Hf-Co-Zn compound HfCoZn in No. 63 | OFR2 | DOS near E_F (about ±0.2 eV): 0.517 states/eV per atom
Pd-Pt-Sn compound Pd2PtSn in No. 123, -4.5% (001) biaxial strain, out-of-plane dimension fixed | rVV10 (remark: without LO-TO splitting) | highest Γ-point phonon frequency: 237 cm^-1
Al-Ni-Pt compound Al3NiPt4 in No. 139 | PBEsol | computed band gap: 0.00 eV
RbGeP in R3m | PBEsol | computed band gap: 0.58 eV
Ge2Sc2S2Te3 in No. 160 | r2SCAN+rVV10 | density ρ: 4.994 g/cm^3 | ⟨d_NN⟩: 2.705 Å | unit cell dimension a: 4.096 Å | unit-cell edge length c: 46.83 Å | avg. 1NN shell distance (Sc site): 2.761 Å
Ti3MoC2Si2 in No. 25 | SevenNet-l3i5 (machine-learned potential) (remark: without LO-TO splitting) | highest Γ-point phonon frequency: 719 cm^-1
hexagonal SnFe3, +1% uniaxial strain parallel to [1-100] | AM05 | DOS near E_F (about ±0.2 eV): 0.673 states/eV per atom | spin polarization P close to the Fermi level: -11.44 % | maximum local spin moment: 2.220 μB | strain-induced change in total energy: 0.612 meV atom⁻¹ | uniaxial tensile stress (negative in compression): 1.465 GPa [lab value: unstrained SnFe3 (P63/mmc): ordered moment 2.2 μB (for Fe, saturation magnetisation)]
Mg-Pd-In compound Mg3Pd4In2 in No. 164 | BEEF-vdW | computed band gap: 0.00 eV
Ga4BAs5 in R3m, -1% uniaxial strain along [11-20] | r2SCAN | unit-cell edge length c: 47.93 Å | density ρ: 5.295 g/cm^3 | ⟨d_NN⟩: 2.328 Å | shortest Ga–neighbor distance in the first coordination shell: 2.403 Å | longest Ga–X distance (X = first-shell neighbor): 2.450 Å | mean transverse strain ε_trans: 0.220 %
LaRhSi (lanthanum rhodium silicide) in No. 129 | SevenNet-0 (machine-learned potential) | elastic tensor component C44: 14.87 GPa | Poisson's ratio (Voigt–Reuss–Hill average): 0.355 | polycrystalline longitudinal sound velocity: 3.491 km s⁻¹ | polycrystalline transverse sound velocity: 1.653 km s⁻¹ | Θ_D (elastic): 200.2 K
SbNbO4 in Cmc21, +0.8% biaxial strain in the (001) plane | PET-MAD-S 1.6+D3(BJ) (machine-learned potential) (remark: without LO-TO splitting) | highest Γ-point phonon frequency: 862 cm^-1
Ti3Ta2NbC6 (titanium tantalum niobium carbide) in No. 164 | PET-OMAD-S (machine-learned potential) | volume per atom: 10.4 Å3/atom
ordered Ga0.25Al0.75Sb in No. 38 | vdW-DF3-opt1 | volume per atom: 29.1 Å3/atom
Cu2SiO4 in I-42d, -0.8% biaxial strain in the (001) plane | HSE06 (remark: doubtful) | computed band gap: 2.47 eV
Ta2RuAlN2 (tantalum ruthenium aluminum nitride) in No. 129 | HSE06 | volume per atom: 12.5 Å3/atom
Co2SiGe2 in P-3m1 | HSE06 | lowest optical-branch frequency at the BZ center (negative for an imaginary mode): 148.3 cm^-1
Hf3GeO8 in No. 12 | r2SCAN | volume per atom: 11.7 Å3/atom
Cu3Si (copper silicide) in No. 194 | PBEsol | volume per atom: 11.6 Å3/atom
Ta-W compound TaW4 in No. 2 | LDA | DOS near E_F (about ±0.4 eV): 0.404 states/eV per atom
Ca-Hf-Bi compound CaHfBi2 in No. 12 | HSE06 | computed band gap: 0.00 eV
BaMgZnSe3 (barium magnesium zinc selenide) in No. 63 | MVS | orientationally averaged effective hole mass (harmonic average): 0.576 m0
chalcopyrite SnZnP2, (001) in-plane biaxial strain of +1% | B3LYP | computed direct gap E_g,dir: 1.885 eV [lab value: unstrained SnZnP2 (chalcopyrite, I-42d): band gap 1.64 eV (photoelectrochemical measurement)]
MgSn4Se2Te3 in No. 160, fixed Pb4MgSe2Te3 cell | r2SCAN | lowest optical-branch frequency at the BZ center (negative for an imaginary mode): 17.80 cm^-1
BaAuAs (barium gold arsenide) in No. 187 | LDA | DOS near E_F (about ±0.4 eV): 0.280 states/eV per atom